Calculated properties

We ran HSE06+BSE on 10H-SiC (P3m1) ((101̄0)-plane biaxial strain: +1%, cell clamped out of plane) and found that its index of refraction n at a wavelength of 589 nm accounting for electron-hole attraction is 2.656. In experiments on unstrained SiC (wurtzite, P63mc), the refractive index is 2.654.
We ran DFT-PBEsol on Ti6N (Cmmm) and found that its lowest q = 0 optical phonon frequency ν_opt (minus sign if imaginary) is 101.1 cm-1, its λep is 0.387 and its average distance an electron travels between collisions at room temperature is 3.011 nm.
We ran DFT-PBEsol on Ga₆InAs₅Sb₂ (Imm2) (under 1.5 GPa pressure) and found that its volume is 24.5 Å3/atom.
When In₆P₃SbAs₂ (Cm) is calculated with DFT-PBEsol (remark: without LO-TO splitting), the highest-frequency Γ mode without LO–TO splitting is 314 cm-1.
When infinite-layer CuSrO₂ (under uniaxial strain of +1.5% in the [100] direction) is calculated with HSEsol, the volume is 12.8 Å3/atom.
We ran DFT-r2SCAN on SnTi₂LaC (P4/mmm) and found that its volume is 20.3 Å3/atom.
When Sc₂N (R3̄m) is calculated with DFT (LDA), the volume is 15.3 Å3/atom.
When HfZr2TiN2 (Amm2) is calculated with N12, the electronic DOS in a window of about ±0.4 eV centered on the Fermi energy is 0.506 states/eV per atom.
When Pt₄IrCo (C2/m) is calculated with PBEsol+SOC, the theoretical bandgap is 0.00 eV.
When 2H-MoTe2 (P63/mmc) (+3.6% shear strain between [11-20] and [0001]) is calculated with vdW-DF-cx, the lowest q = 0 optical phonon frequency ν_opt (minus sign if imaginary) is 29.09 cm-1.
We ran DFT-r2SCAN on PoAlGaS₄ (I4̄) and found that its mean clamped-ion dielectric constant is 6.216, its mean long-wavelength refractive index is 2.493 and its optical birefringence (extraordinary minus ordinary) is -0.409.
When YSbO₂S (P3m1) is calculated with RS-DDH, the theoretical lowest direct bandgap is 3.386 eV.
When Co2B (I4/mcm) is calculated with DFT-HSE06, the theoretical bandgap is 0.00 eV. In the lab, it shows a band gap of 0 eV (a metal, no gap).
We ran DFT-PBEsol on InScSSe (R3m) and found that its volume is 23.0 Å3/atom.
We ran DD-r2SCANH on NbTl₂FrSe₂S₂ (Fmm2) and found that its theoretical bandgap is 3.00 eV.
When O1-NiO₂ (P3̄m1) ([11̄00], [0001] shear strain component = +2.4%) is calculated with r2SCAN+D3(BJ) (remark: without LO-TO splitting), the highest-frequency Γ mode without LO–TO splitting is 683 cm-1.
We ran DFT (LDA) on CsPN₂ (Fd3̄m) and found that its compression modulus is 184 GPa.
When RuGe (R3̄m) (at the lattice parameters of PtGe) is calculated with DFT-r2SCAN, the electronic DOS in a window of about ±0.2 eV centered on the Fermi energy is 1.260 states/eV per atom, the average band velocity magnitude at EF is 2.888 10⁵ m/s, the isotropically averaged Drude plasma energy is 4.976 eV, the Drude plasma frequency for light polarized in the basal plane is 5.153 eV, the ωp ∥ c is 4.599 eV and the product of resistivity and electron mean free path, averaged over directions is 7.725 10⁻¹⁶ Ω m².
We ran r2SCAN+D4 on ZnHg₂Cd₂S₅ (R3m) (+0.75% (0001) biaxial strain) and found that its strain-induced change in total energy is 0.803 meV per atom and its avg. in-plane stress (+ = tension) is 0.709 GPa.
When Co₅IrTi₂ (Amm2) is calculated with DFT-PBEsol, the E_form is -0.33 eV per atom.
When ZnSe (P4₂/mnm) is calculated with DFT (LDA), the volume is 22.6 Å3/atom. Experimentally, ZnSe (F-43m) has a volume of 22.55 Å³/atom (diffraction).
When AlPtTa (Imma) is calculated with DFT-HSE06, the lowest q = 0 optical phonon frequency ν_opt (minus sign if imaginary) is 60.65 cm-1.
When Ga5AsSb4 (I-4m2) (on the lattice of In5AsSb4) is calculated with DFT-PBEsol, the theoretical bandgap is 0.00 eV. Experimentally, unstrained GaAs0.2Sb0.8 (alloy, F-43m) has a band gap of 0.68 eV (polycrystal, 300 K, optical).
When SnInAuZr (Pmmm) is calculated with PET-OMat-S (machine-learned potential) (remark: without LO-TO splitting), the highest-frequency Γ mode without LO–TO splitting is 188 cm-1.